Simulation summary

According to r²SCAN, ZrF₃ in P4/n, #85 has a ΔEf of -3.69 eV per atom. Experiment gives ZrF3 (phase not stated) a formation enthalpy of -1441.6 kJ/mol.

At the HSE06 level, Cs₂HgPdCl₆ in I4/mmm, #139 shows a ΔEf of -1.33 eV per atom.

At the r²SCAN+rVV10 level, NaCaAs in P4/nmm shows a ΔEf of -0.91 eV per atom.

At the r²SCAN level, RaMg₂N₂ in I4/mcm, #140 shows a ΔEf of -0.55 eV per atom.

According to r²SCAN+D4, GeTe in Pmc2₁, #26 has a ΔEf of -0.03 eV per atom. Measurements on GeTe (R3m) find a formation enthalpy of -49.5 kJ/mol, or -0.2565 eV/atom (powder, 298 K).

According to r²SCAN, Ba₂HgWO₆ in R-3, #148 has a ΔEf of -2.40 eV per atom.

At the r²SCAN level, Ba₃ZnS₄ in Cmc2₁, #36 shows a ΔEf of -1.92 eV per atom.

At the r²SCAN level, A15 Nb₃Ir shows a ΔEf of -0.49 eV per atom.

According to r²SCAN+D4, PBr₃ in R-3, #148 has a ΔEf of -0.39 eV per atom.

At the r²SCAN level, Li₂Ga₂Al in R-3m, #166 shows a ΔEf of -0.20 eV per atom.

At the r²SCAN+rVV10 level, Cs₂SeF₆ in P-3m1, #164 shows a ΔEf of -2.46 eV per atom.

At the r²SCAN+rVV10 level, HgIF in P-6m2, #187 shows a ΔEf of -0.78 eV per atom.

At the r²SCAN level, Sm₂ONBr in P3m1, #156 shows a ΔEf of -2.62 eV per atom.

According to r²SCAN, BaSnP in P4/nmm has a ΔEf of -0.86 eV per atom.

At the r²SCAN+rVV10 level, BaPb₂Bi₂ in R-3m, #166 shows a ΔEf of -0.49 eV per atom.

According to rev-vdW-DF2, NbOCl₂ in C2, #5 has a ΔEf of -1.99 eV per atom. Experiment gives it a formation enthalpy of -185.1 kcal/mol (298 K).

According to HSE06, NaBaInAs₂ in C2/m, #12 has a ΔEf of -0.75 eV per atom.

At the r²SCAN level, Zn3PF3 in Pm-3m shows a ΔEf of -1.58 eV per atom.

At the rev-vdW-DF2 level, ThRh₂Si₂ in I4/mmm, #139 shows a ΔEf of -1.08 eV per atom.

At the r²SCAN+U level, In₅Cr₃O₁₂ in I2₁3, #199 shows a ΔEf of -2.04 eV per atom.

At the r²SCAN level, LiSrCo₄Si₄ in P4/mmm, #123 shows a ΔEf of -0.36 eV per atom.

At the r²SCAN level, Sr₃AlHO₄ in I4/mcm, #140 shows a ΔEf of -2.76 eV per atom.

According to r²SCAN+rVV10, SrAs in P-6m2, #187 has a ΔEf of -1.27 eV per atom.

At the r²SCAN level, BiTaOF6 in P21 shows a ΔEf of -3.03 eV per atom.

At the rev-vdW-DF2 level, TaWSi₄ in Cmmm, #65 shows a ΔEf of -0.35 eV per atom.

According to LDA, ZrTi₂Mo₂ in I4/mmm, #139 has a ΔEf of -0.03 eV per atom.

According to r²SCAN+rVV10, Tl₂CuNbTe₄ in C2, #5 has a ΔEf of -0.33 eV per atom.

At the r²SCAN level, PdBeSi₃ in P-4m2, #115 shows a ΔEf of 0.15 eV per atom.

At the r²SCAN level, BaCaAl₂Si₂ in P-6m2, #187 shows a ΔEf of -0.46 eV per atom.

According to r²SCAN, Zr2PdH2 in I4/mmm has a ΔEf of -0.59 eV per atom.

According to r²SCAN+rVV10, SbOBr in P2₁, #4 has a ΔEf of -1.12 eV per atom.

According to r²SCAN, thenardite (Na₂SO₄) has a ΔEf of -1.97 eV per atom. Experimentally, it has a formation enthalpy of -330.9 kcal/mol (orthorhombic).